DFT results

formula	space group	case	method	calculated smallest direct gap [eV]	experiment
Ga$_{5}$P$_{4}$As	R3m	-	r2SCAN	1.722	GaP0.8As0.2 (alloy, F-43m): smallest direct gap 2.44 eV (polycrystal, 1e+17 carriers per cm³, 300 K, electroreflectance)
Li$_{3}$Bi (lithium bismuthide)	P6$_{3}$/mmc	(0001) surface, 8.5 Å film	PBE	1.014	-
InGaNAs	R3m	(11-20) surface, 3.8 Å film	r2SCAN	2.173	-
Ga$_{2}$InAs$_{3}$	Imm2	-	HSE06@PBE	0.964	-
InS (indium monosulfide)	P6$_{3}$/mmc	freestanding sheet, 2 layers	HSEsol	2.245	bulk InS (orthorhombic, Pnnm): smallest direct gap 2.58 eV (single crystal, 10 K, optical absorption)
CaF$_{2}$ (calcium fluoride)	-	slab cut parallel to the (111) plane, about 13 Å thick, with H for the outermost F	HSE06@PBE	6.393	-
KAlTi2O6	Amm2	(110) surface, 6.4 Å film	r2SCAN	0.726	-
LiAlS2	R3m	(11-20) surface, 7.5 Å film	vdW-DF-cx	2.744	-
ZnSe (zinc selenide)	-	slab cut parallel to the (110) plane, about 8 Å thick, with O for the outermost Se	PBE0@PBE	2.208	-
ZnSn$_{3}$O$_{4}$	Pmm2	-	PBE0@PBE	3.032	-
Ga2SeS	P3m1	sheet, 1 layer	HSE06@PBE	3.195	-
silicon-I (001) surface	-	12.2 Å film, hydrogen-capped	HSE06@PBE	1.731	bulk Si (diamond, Fd-3m): smallest direct gap 3.4 eV (approximate)
alpha-CsCl	Pm-3m	(110) surface, 5.7 Å film	PBEsol	4.473	bulk CsCl (Pm-3m): band gap 8.1 eV
sinoite (disilicon dinitride oxide)	-	(010) surface, 8.3 Å film	PBE	3.120	-
zincblende gallium phosphide (110) surface	-	15.4 Å film	PBE	1.631	bulk GaP (F-43m): smallest direct gap 2.8 eV
orthorhombic tin monosulfide	Pnma	freestanding sheet, 2 layers	rVV10	1.469	bulk SnS (alpha-SnS, orthorhombic Pnma): smallest direct gap 1.3 eV (single crystal, 300 K, spectroscopic ellipsometry)
C (carbon)	Fd$\bar{3}$m	(110) surface, 6.3 Å film, hydrogen-capped	HSE06@PBE	3.023	bulk C (diamond, Fd-3m): smallest direct gap 7.4 eV (300 K)
InGaSSe	P-3m1	sheet, 3 layers	HSEsol	1.792	-
NbTaLi$_{2}$O$_{6}$	Amm2	-	PBE	3.413	-
SnGeO$_{4}$ (010) surface	Cmmm	9.8 Å film	PBE	1.014	-
PbSn$_{2}$SeTe$_{2}$	P3m1	-	PBE	0.193	-
CuPt-ordered In$_{2}$SbAs (11$\bar{2}$0) surface	-	9.1 Å film	RPBE	0.827	InAs0.50Sb0.50 (alloy, zinc blende, F-43m): band gap 0.11 eV (film, 5 K, magneto-infrared transmission)
wurtzite indium phosphide	P6$_{3}$mc	-	HSE06@PBE	1.306	InP (P63mc): band gap 1.42 eV (nanostructure, 300 K, photoluminescence)
WMoS4	Cm	sheet, 1 layer	r2SCAN+D3(BJ)	1.859	bulk Mo0.5W0.5S2 (alloy, P63/mmc): smallest direct gap 1.86 eV (300 K, A exciton transition energy, exciton binding not added)